Ba2Zn2SiPb (No. 38) was studied in hybrid DFT (HSE06), where its average volume per atom equals 30 Å³ per atom.
Ga3In2BSb6 (No. 25) was studied in PET-OMat-S (machine-learned potential), where its average volume per atom equals 30 Å³ per atom.
In experiments on unstrained Se (P3121), the volume is 26.10 Å³/atom (diffraction). trigonal Se (No. 152) (-2% equibiaxial strain in (0001)) was studied in r²SCAN+D3(BJ), where its average volume per atom equals 26 Å³ per atom.
Within PET-OMat-S (machine-learned potential), Cu2PbSrP2 (No. 164) is found to have an average volume per atom of 21 Å³ per atom.
W4AuSnC2 (P-6m2) was studied in rVV10, where its average volume per atom equals 15 Å³ per atom.
Within DFT (LDA), AlSiS3 (No. 162) is found to have an average volume per atom of 19 Å³ per atom.
BiSeBr (No. 186) was studied in rev-vdW-DF2, where its average volume per atom equals 32 Å³ per atom.
Within DFT (LDA), ordered Cd0.25Hg0.25Zn0.5S (No. 8) (at p = 6 GPa) is found to have an average volume per atom of 20 Å³ per atom.
Ga3Cd3Sb3SeS2 (No. 8) was studied in PBE0, where its average volume per atom equals 28 Å³ per atom.
CuIr2Y2 (No. 71) (under uniaxial strain of -3% in the [010] direction) was studied in DFT (PBEsol), where its average volume per atom equals 19 Å³ per atom.
KF2 (I4/mmm) was studied in hybrid DFT (HSE06), where its average volume per atom equals 17 Å³ per atom.
PtLiCsF6 (No. 149) was studied in r²SCAN+SOC, where its average volume per atom equals 18 Å³ per atom.